Simulation summary

monoclinic RbCr3O8 (C2/m) | HSE | theoretical E_gap 3.08 eV
monoclinic Na2GeSe3 (P2_1/c) | HSE | theoretical E_gap 2.66 eV [observed: band gap = 2.6 eV (absorption edge in optical transmission)]
triclinic Pr17Dy6SbO36 (P1), start: HSE06 | GW (G₀W₀@HSE06) (remark: 4f levels left out) | theoretical E_gap 5.33 eV
monoclinic Ca2GaTaO6 (P2_1/m) | HSE | theoretical E_gap 5.19 eV
monoclinic Cd2Sn2BiP3 (C2) | G0W0 with spin-orbit coupling | theoretical E_gap 0.35 eV
tetragonal Cs2MgBr4 (I4/mmm) | DD-RSH-CAM with spin-orbit coupling | theoretical E_gap 6.80 eV
trigonal Ca8Ti8Te7SeO48 (P312) | r2SCANh | theoretical E_gap 3.89 eV
Mg3Nb2O8 (C2/m) | HSE | theoretical E_gap 5.92 eV
B1 BaO | HSE | theoretical E_gap 3.32 eV [observed: band gap = 3.98 eV (NaCl structure, 2 K, direct, at X)]
tetragonal ordered ZnSe0.5S0.5 (I-42d) | DD-RSH-CAM with spin-orbit coupling | theoretical E_gap 3.41 eV
LaPt3Al2 (P6/mmm) | r²SCAN | theoretical E_gap 0.00 eV
Lu2MoO6 (C2/c) | HSE | theoretical E_gap 3.19 eV
BaSn2O3 (C2/c) | HSE06+D3 | theoretical E_gap 1.64 eV
2H-NbSe2 (P63/mmc) | rev-vdW-DF2 | theoretical E_gap 0.00 eV [observed: band gap = 0 eV (a metal, no gap)]
orthorhombic Ca6PtAg5 (Cmmm) | r²SCAN | theoretical E_gap 0.00 eV
zinc-blende CdSe (F-43m) | HSE | theoretical E_gap 1.47 eV [observed: band gap = 1.68 eV (zincblende, 300 K, direct)]
rhombohedral Ca3SnTe4 (R-3m) | HSE | theoretical E_gap 1.92 eV
Ag2ZnSiS4 (Pc) | an optimally tuned hybrid with spin-orbit coupling | theoretical E_gap 3.50 eV [observed: optical gap = 3.28 eV]
monoclinic LaBi3Te6 (C2/m) | HSE | theoretical E_gap 1.24 eV
rhombohedral ordered PbSe0.25S0.75 (R-3m) | HSE | theoretical E_gap 0.79 eV
orthorhombic BaV2O6 (Pnma) | r²SCAN | theoretical E_gap 3.14 eV
orthorhombic BaCaSi (Pnma) | HSE | theoretical E_gap 0.64 eV
cubic YMn7O12 (Im-3) | r²SCAN | theoretical E_gap 0.00 eV
orthorhombic CsLi2Cl3 (Pbcn) | DD-r2SCANH with spin-orbit coupling | theoretical E_gap 8.94 eV
rhombohedral ordered Cd0.25Zn0.75Te (R3m) | r2SCAN+rVV10 | theoretical E_gap 1.41 eV
orthorhombic Li3SbS4 (Pmn2_1) | evGW0 | theoretical E_gap 4.51 eV
monoclinic La16FeO16Se3S8 (Cm) | r2SCANh | theoretical E_gap 1.26 eV
tetragonal YCu4Ge2 (P4_2/mnm) | r²SCAN | theoretical E_gap 0.00 eV
hexagonal ordered W0.25Mo0.75Se2 (P-6m2) | rev-vdW-DF2 | theoretical E_gap 0.82 eV
cubic Ta6AlSb (Pm-3) | r²SCAN | theoretical E_gap 0.00 eV
Sr3CaHf4O12 (Pm) | HSE | theoretical E_gap 5.92 eV
triclinic Si24TeSe47 (P1) | HSE | theoretical E_gap 2.33 eV